Simulation summary

## Mn8Co10NiPd (I4/mmm)
GGA-PBEsol results
volume: 11.2 Å^3/atom

## YLiO2 (P63/mmc)
GGA-PBEsol results
low-frequency dielectric constant: 20.0

## ZnMnPd6 (P4/mmm)
r²SCAN results
volume: 14.7 Å^3/atom

## Gd2CN2O2 (P-3m1), +1.5% biaxial strain in the (0001) plane, other dimensions held
PBEsol+U results
calculated energy gap: 3.63 eV

## ordered Ga0.625Al0.375P (Amm2), -3% uniaxial strain along [001], other dimensions held
r²SCAN results
E(ε) − E(0): 8.438 meV atom⁻¹
uniaxial normal stress (compression negative): -4.352 GPa

## Hf4CN2 (P1)
optPBE-vdW results
remark: doubtful: it includes the strain energy of another functional's geometry
relative energy vs. C2/m ordering: -33.60 meV atom⁻¹

## Ni7Si (P-6m2)
HISS results
remark: doubtful: the cell isn't fully relaxed
calculated energy gap: 0.00 eV

## RuCo6Ag3 (P3m1)
MACE-MPA-0 (machine-learned potential) results
volume: 13.5 Å^3/atom

## C4H6As10 (P2_1/c), at 1 GPa
rVV10 results
volume: 16.9 Å^3/atom

## B2Al3N4P (I-4m2)
TM results
orientationally averaged effective hole mass (harmonic average): 0.470 m_0

## Rb2LiCrI6 (P-3m1)
MS0 results
orientationally averaged effective hole mass (harmonic average): 0.894 m_0
highest spin magnetic moment among all atomic sites: 3.007 μB

## Pb5CdSeTe5 (P3m1), on the lattice of Pb5ZnSeTe5
TASK results
orientationally averaged effective hole mass (harmonic average): 0.288 m_0

## germanium monosulfide (P4/nmm)
r2SCAN+rVV10 results
median optical transition energy: 2.361 eV

## ZrSe (P6_3/mmc)
SOGGA results
calculated energy gap: 0.00 eV

## Na2HI (P4/mmm)
MS0 results
formation energy from the elements: -0.69 eV per atom

## Mn4Pt2Pd2CoNi3 (I4mm)
GGA-PBEsol results
formation energy from the elements: 0.00 eV per atom

## ordered CdSe0.125Te0.875 (R3m)
GGA-PBEsol results
orientationally averaged effective hole mass (harmonic average): 0.137 m_0

## BeNi2Si (P4/mmm)
WC results
density of states within about 0.2 eV of the Fermi energy: 0.436 states/eV per atom
mean Fermi speed: 6.321 10⁵ m/s

## HfV2C2 (Immm)
GGA-PBEsol results
remark: without LO-TO splitting
top zone-centre optical mode: 711 1/cm

## ordered Cd0.2Zn0.8Se (I4/mmm), on the lattice of PbZn4Se5
HSE results
calculated energy gap: 0.00 eV
measured: Cd0.2Zn0.8Se (alloy, zincblende, F-43m): band gap 2.37 eV (film, 300 K, spectroscopic ellipsometry)

## BiSF (P6_3mc)
optB88-vdW results
bulk modulus B: 55 GPa

## MnAl2 (P4/mmm), on the lattice of MnGa2
PET-OMat-S (machine-learned potential) results
elastic tensor component C44: 61.43 GPa
Hill-averaged Poisson ratio: 0.222
longitudinal sound speed in the polycrystalline material: 6.998 km s⁻¹
polycrystalline shear wave velocity: 4.185 km s⁻¹
elastic-constant Debye temperature TD: 545.8 K

## Sr2Pd2Ag (C2/c)
HSE12 results
volume: 25.0 Å^3/atom

## ordered Ta1.5Nb0.5WCu (Pmm2)
MACE-MPA-0 (machine-learned potential) results
lowest zone-centre optic mode frequency (negative when imaginary): 85.95 1/cm